DFT results

## 1T-TaSe2, under biaxial strain of +2% in the (0001) plane
rev-vdW-DF2 results
remark: without LO-TO splitting
highest Γ-point phonon frequency: 252 cm-1

## Ta5NbC6 in No. 47, under biaxial strain of +1.5% in the (001) plane
DFT (LDA) results
D(E) averaged from about 0.4 eV below to about 0.4 eV above E_F: 0.325 states/eV per atom

## ordered ZnS0.5Se0.5 in No. 156
PBE+D3(BJ) results
min. optical phonon freq. at Γ (imag. as negative): 47.82 cm-1

## MgCrO4 in No. 63, [001] axis strained uniaxially by -2%
DFT-PBEsol results
CBM effective mass: 2.75 m₀

## ordered Zr0.5Ti1.5VN3 in No. 25
GFN1-xTB (tight binding) results
mean atomic volume: 8.7 Å^3/atom

## MgZnO2 in Pmc21, -1% uniaxial strain along [100]
rigid-ion Morse (force field) results
min. optical phonon freq. at Γ (imag. as negative): 93.37 cm-1

## Sr3Zr2NbO9 in No. 164, uniaxial strain ∥ [11-20]: +2.25%, transverse dimensions constant
DFT-PBE results
ΔE vs. the undeformed cell: 5.600 meV/atom
axial stress under uniaxial loading (tensile positive): 5.485 GPa

## 1T-PtSe2 in P-3m1
DFT-PBE results
D(E) averaged from about 0.2 eV below to about 0.2 eV above E_F: 0.239 states/eV per atom
avg. Fermi velocity v_F: 4.577 10⁵ m/s

## CoNiAu2Sn4 in No. 10, under biaxial strain of +1% in the (100) plane
DFT-r2SCAN results
distance from Au to its farthest first-shell neighbor: 2.875 angstrom
lattice strain Δd/d_0 of the (100) planes: -0.710 %

## wurtzite InP in P63mc, at 1.5 GPa
DFT-PBE results
mean atomic volume: 25.8 Å^3/atom
measured: InP (F-43m) at ambient pressure: volume 25.41 Å³/atom (diffraction)

## willemite-II Si3N4 in I-43d
DFT-PBEsol results
ρ: 3.435 g/cm³
avg. NN distance r_NN: 1.752 angstrom
a: 6.473 angstrom
shortest interatomic distance involving Si: 1.752 angstrom
measured: Si3N4 (β, P63/m): density 3.2 g/cm³ (whisker)

## ordered Mg0.75Zn0.25O in No. 166
r2SCANh results
theoretical bandgap energy: 4.75 eV